Simulation summary

Within DFT (LDA), Ti₂CaPbO₆ (space group I-42m) (remark: without LO-TO splitting) is found to have a top optical phonon of 817 cm⁻¹.

Within DFT-PBE, NbZr₂HfO₈ (space group I-4) (-1% uniaxial strain along [001]) is found to have a lattice constant a of 5.107 Å, a lattice constant c of 10.38 Å, a density of 7.136 g/cm³, a mean distance to the nearest neighbour of 2.036 Å, a shortest distance from Nb to its first shell of neighbours of 1.979 Å and a longest distance from Nb to its first shell of neighbours of 1.979 Å.

bcc Sn (space group Im-3m) was studied in DFT-PBE, where its density of states within about 0.2 eV of the Fermi level equals 0.603 states/eV per atom and its mean Fermi velocity equals 14.19 10⁵ m/s.

Within DFT-PBEsol, Ga₂ZnS₄ (space group Aem2) (remark: doubtful: it includes the strain energy of another functional's geometry) is found to have an energy relative to the I-4 order of 14.09 meV/atom.

Al₃AsSb₂ (space group P3m1) was studied in HSE06@PBE, where its theoretical smallest direct gap equals 1.064 eV.

Within DFT-r2SCAN, Cs2PdI6 (space group I4/mmm) (+0.5% biaxial strain in the (001) plane) is found to have a mean electron mass of 0.15 electron masses.

ScZn2Te3H (space group P-6m2) was studied in PET-MAD-S 1.6 (machine-learned potential) (remark: without LO-TO splitting), where its top optical phonon equals 805 cm⁻¹.

Within WC, a two-dimensional crystal of TiSe₂ (remark: doubtful) is found to have a density of states within about 0.2 eV of the Fermi level of 0.255 states/eV per atom.

TaAgO₃ (space group R-3c) was studied in SevenNet-0 (machine-learned potential), where its volume equals 12.5 Å³ per atom. As measured, TaAgO3 (R3c) has a volume of 12.10 Å³/atom (diffraction).

CdSnO3 (space group Pnma) was studied in SevenNet-l3i5+D3(BJ) (machine-learned potential), where its volume equals 12.5 Å³ per atom.

Within PET-MAD-S 1.6+D3(BJ) (machine-learned potential), MoHgSr₂O₆ (space group Fm-3m) (at 7.5 GPa) is found to have a volume of 13.6 Å³ per atom.

rubidium-intercalated graphite (RbC₈) (-2.25% uniaxial strain along [010]) was studied in PET-OMAD-S (machine-learned potential), where its volume equals 12.9 Å³ per atom.

TaScSbP (space group P6₃mc) was studied in DFT-PBEsol, where its density of states within about 0.4 eV of the Fermi level equals 0.278 states/eV per atom and its energy relative to the P-6m2 order with 30% unlike pairs equals -43.74 meV/atom.

Within PBE+D3(BJ), CdI2-type SnSe₂ (+1% biaxial strain in the (0001) plane) is found to have a lattice constant a of 3.873 Å, a lattice constant c of 5.928 Å, a density of 5.966 g/cm³, a mean distance to the nearest neighbour of 2.737 Å, a shortest distance from Sn to its first shell of neighbours of 2.737 Å and a longest distance from Sn to its first shell of neighbours of 2.737 Å. Experiment gives unstrained SnSe2 (P-3m1) a = 3.81, c = 6.14 Å (single crystal). Experiment gives unstrained SnSe2 (trigonal, P-3m1) a density of 6.01 g/cm³.

SnInAg (space group Cm) (-2% biaxial strain in the (010) plane) was studied in revPBE (remark: doubtful), where its mean Fermi velocity equals 10.37 10⁵ m/s.

ordered CdS₀.₄Se₀.₄Te₀.₂ (space group I-4m2) was studied in DFT (LDA), where its volume equals 27.1 Å³ per atom.